Calculated properties

| Compound | Space group | System | Theory | Remark | Result | measured |
|---|---|---|---|---|---|---|
| C6H4BrNO | P21/c | at 6 GPa | r2SCAN+D3(BJ) | doubtful | harmonic average of the effective mass of holes over crystal directions 8.757 m_0 | - |
| C22H12Se4 | #2 | - | vdW-DF2 | doubtful | harmonic average of the effective mass of holes over crystal directions 2.524 m_0 | - |
| ordered CuIn0.5Al0.5O2 | #10 | biaxial ε_∥ = -1%, (100) plane | DFT (r2SCAN) | - | harmonic average of the effective mass of holes over crystal directions 1.166 m_0; elastic strain energy 1.879 meV/atom; average in-plane stress (tensile positive) -2.295 GPa | - |
| carbon dioxide | #62 | - | mTASK | - | harmonic average of the effective mass of holes over crystal directions 4.086 m_0 | - |
| CsYHgSe3 | #63 | under uniaxial strain of -0.75% in the [010] direction | TASK | - | harmonic average of the effective mass of holes over crystal directions 0.593 m_0 | - |
| aluminium tetraoxycarbide | #36 | under uniaxial strain of +1% in the [001] direction | DFT (r2SCAN) | doubtful | harmonic average of the effective mass of holes over crystal directions 5.320 m_0 | - |
| C2N2O6S2 | #15 | at a pressure of 6 GPa | rVV10 | doubtful | harmonic average of the effective mass of holes over crystal directions 4.530 m_0 | - |
| ordered AlP0.4As0.2Sb0.4 | #44 | - | DFT (r2SCAN) | - | harmonic average of the effective mass of holes over crystal directions 0.268 m_0; G_H 41.28 GPa; Hill-averaged Young's modulus 103.8 GPa; Poisson's ratio ν_H in the Hill approximation 0.258; Vickers hardness H_V from an empirical formula 6.234 GPa | - |
| Cs3TeO4F | #140 | - | MVS | doubtful | harmonic average of the effective mass of holes over crystal directions 2.576 m_0 | - |
| C4H10N2O4 | #14 | - | DFT (r2SCAN) | doubtful | harmonic average of the effective mass of holes over crystal directions 3.137 m_0 | - |
| ordered GaSe0.5S0.5 | #10 | under uniaxial strain of -1% in the [010] direction | AK13 | - | harmonic average of the effective mass of holes over crystal directions 0.805 m_0 | - |
| beta-NaFeO2-type zinc germanium dinitride | - | under uniaxial strain of +1.5% in the [100] direction | DFT (PBEsol) | - | harmonic average of the effective mass of holes over crystal directions 0.556 m_0; elastic strain energy 1.923 meV/atom; uniaxial stress (+ tensile, − compressive) 3.938 GPa | - |
| SbInO3 | Cm | - | DFT (PBEsol) | doubtful: it relaxed to a cell whose proportions differ from the given one's by over 8% | harmonic average of the effective mass of holes over crystal directions 1.887 m_0; G_H 24.68 GPa; Hill-averaged Young's modulus 67.12 GPa; median energy of optical transitions 6.427 eV; Poisson's ratio ν_H in the Hill approximation 0.360 | - |
| GdVO4 | I41/amd | +1.5% biaxial strain in the (100) plane, other dimensions held | DFT (PBEsol) | doubtful | harmonic average of the effective mass of holes over crystal directions 5.019 m_0 | - |
| ZrS3 | Cmcm | +1.5% uniaxial strain along [001], other dimensions held | EV93 | doubtful | harmonic average of the effective mass of holes over crystal directions 1.242 m_0 | unstrained ZrS3 (P21/m): hole mass = 0.87 m_e (along b, nano-ARPES) |
| Al7P5As2 | #119 | - | DFT (PBEsol) | - | harmonic average of the effective mass of holes over crystal directions 0.337 m_0 | - |